Calculated properties

Formula  Symmetry  Case  Theory  Volume [Å³ per atom]  observed
CsNaS  P4/nmm  -  DFT-LDA  27.7  volume = 30.43 Å³/atom (diffraction)
BeZn3STe3  R3m  -  optB88-vdW  25.3  -
ZnCdMgO$_{3}$  P3m1  -  PBEsol+U  13.2  -
PtSnZrSe$_{6}$  Cm  -  optPBE-vdW  25.6  -
Pb$_{4}$GeSn$_{3}$  Amm2  ε$_{biax}$ = -1.6% in the (010) plane  r2SCAN meta-GGA  36.1  -
Pb2Sn2S3Se  Cm  -  DFT (PBEsol)  25.3  -
Ca2In2S5  P-3m1  -0.8% biaxial strain in the (0001) plane  r²SCAN+D3(BJ)-ATM  24.8  -
Ag$_{3}$Zr$_{6}$TiHf$_{2}$  Cmmm  ε$_{biax}$ = +1.5% in the (001) plane  HSE06 hybrid DFT  21.4  -
Ga$_{2}$In$_{2}$PAs$_{3}$  P3m1  -  PBEsol+D3(BJ)  24.1  -
AgCu$_{5}$  P$\bar{6}$m2  -  EAM (force field)  13.1  -
AlCu$_{2}$Mo  P4mm  -  DFT-LDA  12.7  -
LaZnGa  Imm2  -  r2SCAN meta-GGA  22.5  -
NbRhO$_{4}$  I4$_{1}$md  -  r²SCAN+rVV10  11.1  -
GaPt$_{2}$Lu$_{2}$  C2/m  -  r2SCAN meta-GGA  19.7  -
Nb$_{5}$MoN$_{6}$  P$\bar{6}$2m  -  DFT (PBEsol)  10.3  -
CuIr$_{2}$Ta  I4/mmm  ε$_{biax}$ = -1.6% in the (001) plane  r2SCAN meta-GGA  14.3  -
Zn$_{3}$LaSi  I4mm  -  WC  18.0  -
Cs2LiSb  F-43m  -  DFT (PBEsol)  36.4  -
Ga$_{3}$Au$_{3}$S$_{3}$Te$_{2}$Se  P31m  -  rVV10  24.9  -
cubic SrCl$_{2}$  -  -  DFT (PBEsol)  27.6  volume = 28.30 Å³/atom (diffraction)
B$_{2}$PAs  I$\bar{4}$2d  -  DFT-LDA  12.3  -
GeF$_{4}$  I$\bar{4}$3m  pressure: 4 GPa  MACE-MPA-0+D3(BJ) (machine-learned potential)  14.3  GeF4 (I-43m) at ambient pressure: volume = 16.50 Å³/atom (diffraction)
PtAg$_{2}$BaSi  I4mm  -  r2SCAN meta-GGA  22.1  -
SnSe2  R-3m  at 3 GPa  vdW-DF3-opt1  24.2  SnSe2 (P-3m1) at ambient pressure: volume = 25.74 Å³/atom (diffraction)
SnCa$_{2}$O$_{4}$  Cmce  -  HSE06 hybrid DFT  13.5  SnCa2O4 (Pbam): volume = 13.02 Å³/atom (diffraction)
β-WB  Cmcm  +2.4% [010] uniaxial strain  HSE06 hybrid DFT  10.4  unstrained WB (I41/amd): volume = 10.27 Å³/atom (diffraction)
PdAlSrGe$_{2}$  I$\bar{4}$m2  -  r²SCAN+SOC  19.9  -
BeTe  P42/mnm  +1% uniaxial strain along [110]  SevenNet-l3i5 (machine-learned potential)  24.0  -
wurtzite BeS  P63mc  at 4 GPa  mBEEF  13.8  -
Mo$_{9}$W$_{2}$Nb  Immm  ε$_{biax}$ = -1.5% in the (010) plane  HISS  15.3  -
B2 NiAl  Pm-3m  +1% uniaxial strain along [110]  mBEEF  11.7  unstrained NiAl (Pm-3m): volume = 11.96 Å³/atom (diffraction)
LaYSnSe  R3m  -  r2SCAN meta-GGA  29.9  -